First-principles data

full-Heusler ZrCo2Ga by r²SCAN -> V/N 13.7 Å3/atom
TiNi5Cu2 (I4/mmm, tetragonal), +1.6% equibiaxial strain in (001) by GAM -> V/N 11.9 Å3/atom
HfZr3VO10 (R3m, rhombohedral) by PBEsol -> V/N 10.3 Å3/atom
RuPt2AgIr4 (R-3m, rhombohedral) by PBEsol -> V/N 14.9 Å3/atom
WRh2Al (P4/mmm, tetragonal), -1% equibiaxial strain in (100) by PBEsol -> V/N 13.7 Å3/atom
CoSn2 (I4/mcm), -2.25% uniaxial strain along [001] by optB88-vdW -> V/N 18.8 Å3/atom [measured: unstrained CoSn2 (I4/mcm): volume = 18.42 Å³/atom (diffraction)]
Nb2Co (P-3m1), -1% biaxial strain in the (0001) plane by SevenNet-0 (machine-learned potential) -> V/N 15.7 Å3/atom
Pt3S4 (R-3m, rhombohedral), 1 GPa by PET-OMat-S (machine-learned potential) -> V/N 18.4 Å3/atom
zinc silicate phase II, 2.5 GPa by HSE06 -> V/N 11.3 Å3/atom [measured: Zn2SiO4 (R-3) at ambient pressure: volume = 12.42 Å³/atom (diffraction)]
TiNbBi (P4/nmm, tetragonal) by r²SCAN+SOC -> V/N 19.7 Å3/atom
boron monosulfide (BS) (Fmm2, orthorhombic) by PET-MAD-S 1.6+D3(BJ) (machine-learned potential) -> V/N 13.7 Å3/atom
Au4CuBi4 (I-42m), at 4 GPa by HSE06 -> V/N 23.1 Å3/atom
Cr2ZrS4 (C2/m, monoclinic), NM calculation by r²SCAN -> V/N 16.4 Å3/atom
hcp Cu (P63/mmc) by LDA -> V/N 11.0 Å3/atom [measured: Cu (Fm-3m): volume = 11.79 Å³/atom (293 K, diffraction)]
C4F6 (R-3m, rhombohedral), 4.5 GPa by HSE06+D3 -> V/N 11.0 Å3/atom
aluminum diboride (AlB2) (P6/mmm, hexagonal) by r²SCAN+rVV10 -> V/N 8.4 Å3/atom
Fr2HfH6 (P-3m1) by PET-MAD-S 1.6+D3(BJ) (machine-learned potential) -> V/N 21.1 Å3/atom
2H-zinc selenide by PET-MAD-S 1.6 (machine-learned potential) -> V/N 22.8 Å3/atom [measured: volume = 22.39 Å³/atom (diffraction)]
YHf2Al4 (I4/mmm), +0.8% biaxial strain in the (001) plane by PBEsol -> V/N 20.0 Å3/atom
NaCl-type mercury selenide, initial structure: rock salt by OFR2 -> V/N 23.1 Å3/atom [measured: HgSe (F-43m): volume = 28.15 Å³/atom (diffraction)]
BaCuN (C2/c, monoclinic) by r²SCAN -> V/N 20.6 Å3/atom [measured: volume = 20.67 Å³/atom (diffraction)]
Sn3CdS4 (P-43m, cubic) by PBEsol -> V/N 31.0 Å3/atom
Pd2Au3In2 (C2/m, monoclinic) by MACE-MPA-0 (machine-learned potential) -> V/N 18.2 Å3/atom
K2BiRuO6 (Fm-3m, cubic) by MACE-MPA-0 (machine-learned potential) -> V/N 15.1 Å3/atom
Fr2PtF6 (Fm-3m, cubic) by PBEsol -> V/N 21.2 Å3/atom
AsSb5 (Cm, monoclinic), -2.4% equibiaxial strain in (001) by rev-vdW-DF2 -> V/N 30.4 Å3/atom
ZrCuAl (Imma, orthorhombic) by MACE-MPA-0 (machine-learned potential) -> V/N 16.3 Å3/atom
double perovskite LiLa2TaO6 by PET-OMAD-S+D3(BJ) (machine-learned potential) -> V/N 12.7 Å3/atom
C4H4I2ZnN2 (Imma) by rVV10 -> V/N 15.0 Å3/atom
SnSi6CGe6 (R3m) by PBEsol -> V/N 20.6 Å3/atom
Hf3Rh2CoAl3 (P-62m, hexagonal) by MS-B86bl -> V/N 16.3 Å3/atom
Sr3Cu2Fe2O5S2 (I4/mmm, tetragonal), +2% equibiaxial strain in (001) by SevenNet-l3i5 (machine-learned potential) -> V/N 15.2 Å3/atom